With r²SCAN+rVV10, we obtain for SiAs2Se5 (space group P-1) a volume of 26.8 Å³/atom.
With r²SCAN, we obtain for Sr2LaGaS5 (space group Pnma) a volume of 24.8 Å³/atom.
Calculations on CuAl3O5 (space group P63/mmc) with r²SCAN yield a volume of 9.5 Å³/atom.
With r²SCAN, we obtain for MgGa2GeN4 (space group Cmc21) a volume of 11.6 Å³/atom.
With r²SCAN, we obtain for Sr2FeTi2N5 (space group Immm) a volume of 13.2 Å³/atom.
Measurements on CsClO4 (F-43m) find a volume of 21.01 Å³/atom (diffraction). Calculations on CsClO4 (space group I-4) with r²SCAN yield a volume of 19.1 Å³/atom.
As measured, Cr2P2O7 (C2/c) has a volume of 11.83 Å³/atom (140 K, diffraction). With r²SCAN+U, we obtain for beta-Cr2P2O7 a volume of 11.7 Å³/atom.
Calculations on CuMoO3 (space group C2/c) with r²SCAN+rVV10 yield a volume of 11.6 Å³/atom.
Calculations on LiGeBO3 (space group Cc) with r²SCAN yield a volume of 12.1 Å³/atom.
With r²SCAN, we obtain for ZrW (space group R-3m) a volume of 19.9 Å³/atom.
Calculations on ErFeZn2 (space group P-3m1) with r²SCAN yield a volume of 17.4 Å³/atom.
Calculations on Tl2WSe4 (space group Pnma) with r²SCAN yield a volume of 32.2 Å³/atom.